| Compound | Symmetry | System | lab value | Method | Remark | Volume per atom [Å³/atom] |
|---|---|---|---|---|---|---|
| beta-dimolybdenum nitride | - | +2.4% uniaxial strain along [110] | unstrained Mo2N (I41/amd): volume 11.76 Å³/atom (diffraction) | MS1 | - | 12.0 |
| tetragonal ZrHfGe2O8 | P-42m, tetragonal | - | - | DFT (PBEsol) | - | 10.5 |
| tetragonal HfAc2N2O2 | I4/mmm, tetragonal | - | - | SevenNet-0 (machine-learned potential) | - | 16.8 |
| Ca2Cu3AlGa4 | P-4m2 | - | - | DFT (r2SCAN) | - | 17.8 |
| tetragonal Nb2HfCaO8 | I-4m2, tetragonal | - | - | rSCAN | - | 13.6 |
| cubic CoSr2PO6 | Fm-3m, cubic | - | - | MS-B86bl | - | 10.9 |
| triclinic CrAlCa2F10 | P-1, triclinic | at 3 GPa | - | DFT (r2SCAN) | - | 12.5 |
| monoclinic Al2Ge2O7 | C2/m, monoclinic | at 9 GPa | Al2Ge2O7 (C2/c) at ambient pressure: volume 11.39 Å³/atom (diffraction) | DFT-LDA | - | 10.1 |
| hexagonal CuAuBa2As2 | P-6m2, hexagonal | at 2 GPa | - | PET-OMat-S (machine-learned potential) | - | 26.2 |
| rhombohedral SnTa2TiC4 | R3m, rhombohedral | - | - | PET-OMAD-S (machine-learned potential) | - | 11.2 |
| TiW2Al6 | C222 | - | - | DFT (PBEsol) | - | 15.5 |
| InAl2 | P-3m1 | -1% biaxial strain in the (0001) plane | - | PET-MAD-S 1.6 (machine-learned potential) | - | 19.0 |
| trigonal PbInLuCl6 | P312, trigonal | - | - | hybrid DFT (HSE06) | - | 34.3 |
| rock-salt erbium monophosphide | - | +1.2% biaxial strain in the (110) plane | - | DFT (PBEsol) | not the ground state | 21.7 |
| tetragonal MoNbO5 | P4/nmm, tetragonal | - | - | DFT (r2SCAN) | - | 14.0 |
| monoclinic Ba2Ge2AsP3 | C2, monoclinic | +0.8% uniaxial strain along [001] | - | DFT (r2SCAN) | - | 26.6 |
| cubic MoV2Ti | Fm-3m, cubic | - | - | LAK | - | 15.4 |
| cubic NbTa3Li4O12 | Im-3m, cubic | - | - | DFT (r2SCAN) | - | 12.2 |
| trigonal Mo2InCsO8 | P-3m1, trigonal | +2.4% uniaxial strain along [11-20] | - | DFT (PBEsol) | - | 20.1 |
| monoclinic Fe2Zr2Ta3 | C2/m, monoclinic | -2.4% biaxial strain in the (001) plane | - | hybrid DFT (HSE06) | - | 17.0 |
| Mo2SnB | R3m | - | - | PET-OMat-S (machine-learned potential) | - | 15.2 |
| monoclinic strontium tungsten oxide | P2/c, monoclinic | - | - | DFT (PBEsol) | - | 13.8 |
| orthorhombic Bi3InAg2 | Amm2, orthorhombic | +1% biaxial strain in the (001) plane | - | DFT (PBEsol) | - | 25.7 |
| SrAg4Ge3 | P4/mmm | - | - | optB88-vdW | - | 21.7 |
| hexagonal NbHf2B6 | P6/mmm, hexagonal | - | - | DFT (PBEsol) | - | 9.5 |
| rhombohedral Y8Te3 | R-3m, rhombohedral | at 8 GPa | - | DFT (r2SCAN) | - | 28.2 |
| orthorhombic MnO3Cl | Cmc2_1, orthorhombic | at 6 GPa | - | r2SCAN+D3(BJ) | - | 13.5 |
| rhombohedral Ag6Au | R-3m, rhombohedral | at 10 GPa | - | DFT (PBEsol) | - | 15.7 |
| tetragonal SnCu4Mg3 | I4/mmm, tetragonal | - | - | r2SCAN+SOC | - | 15.5 |
| tetragonal YLaBa8S10 | P4, tetragonal | - | - | DFT (PBEsol) | - | 29.5 |
| tetragonal VTiO4 | I-4m2, tetragonal | -0.75% biaxial strain in the (001) plane | - | DFT (r2SCAN) | - | 11.1 |
| CdHg3Zn4Se8 | P3m1 | - | - | Hartree-Fock | - | 28.3 |